First-principles data

With PBEsol, we obtain for a neutral O interstitial in NbW3S2Se6 (P1) (24-atom cell) (remark: doubtful) a density of electronic states g(E) within roughly 0.4 eV on either side of the Fermi level of 0.294 states/eV per atom.
Calculations on the neutral point defect S_i in ordered Sn0.5Ge0.5S0.5Se1.5 (P3m1, #156) (pure-element reservoirs, 24-atom supercell) with PBE+D3(BJ) (remark: doubtful: a reported test of magnetic order or of stability may not show what is said of it) yield a ΔEf of 0.22 eV.
With HSE06@PBE, we obtain for zinc-blende aluminium antimonide a calculated energy band gap of 1.73 eV. Experiment gives AlSb (F-43m) a band gap of 1.6 eV (zincblende, 0 K).
Calculations on ordered YSc0.5In1.5N3 (Pm, #6) with PET-MAD-S 1.6 (machine-learned potential) yield a bulk modulus B of 140 GPa.
Calculations on the (001) surface of CrB-type nickel monoboride (7.5-Å-thick slab) with MACE-MPA-0 (machine-learned potential) yield an E_surf of 2.82 J/m^2.
With PBE, we obtain for ordered Hf0.5Ti0.5N (P-3m1, #164) a calculated energy band gap of 0.00 eV.
With PBEsol, we obtain for Co6 Fe2 Ni6 Pd1 Pt1 (I-42m, #121) a net spin moment of 1.23 μB/atom.
With HSE06@PBE, we obtain for WSSe (P-3m1) a calculated minimum direct band gap of 2.232 eV. Experimentally, WSSe (alloy, P63/mmc) has an optical gap of 1.77 eV (1 layer, micro-photoluminescence peak).
With MACE-MPA-0 (machine-learned potential), we obtain for VAg3 (Pm-3m) a lowest optical phonon frequency at Γ (imaginary shown as negative) of 83.77 cm-1.
Calculations on corundum-type titanium sesquioxide with PBE (remark: doubtful: it includes the strain energy of another functional's geometry) yield a formation enthalpy of -2.89 eV atom⁻¹. Experiment gives it a formation enthalpy of -367 kcal/mol, or -3.18 eV/atom (corundum).
With PBE+D3, we obtain for a free-standing 2D crystal of InTe (indium(II) telluride) (R3m, #160) (2 ML) a hole eff. mass (directional harmonic avg.) of 1.052 m₀.
Calculations on a neutral W-on-Mo antisite (site 1 of 2) in WMo2VS8 (Cm) (24-atom cell, from the pure elements) with SevenNet-l3i5 (machine-learned potential) (remark: doubtful: it includes the strain energy of another functional's geometry) yield a ΔEf of 0.07 eV.
With LDA, we obtain for ZrWN2 (zirconium tungsten nitride) (P-6, #174) a density of electronic states g(E) within roughly 0.4 eV on either side of the Fermi level of 0.167 states/eV per atom.
Calculations on the neutral point defect Se_Ge in Ge1 Sb2 Se4 (R3m, #160) (supercell of 28 atoms) with rev-vdW-DF2 yield an average outward relaxation of the first-neighbor shell around the defect of 0.231 Å and a maximum host-atom displacement of 0.261 Å.
Calculations on the (10-10) surface of KAgBr2 (potassium silver bromide) (P-3m1, #164) (7.3-Å-thick slab) with PBE+D3 yield a CBM depth below vacuum of 3.11 eV.
Calculations on Zr substituting for Sr in Ba2SrPbO (P4/mmm) (under +3.6% of biaxial strain in the (001) plane, 25% Zr) with WC (remark: doubtful: the moment doesn't fit the electron count, so bands are partly filled on this k-mesh) yield a M_tot per cell of 0.667 μ_B and a maximum spin magnetic moment on a single atom of 0.404 μ_B.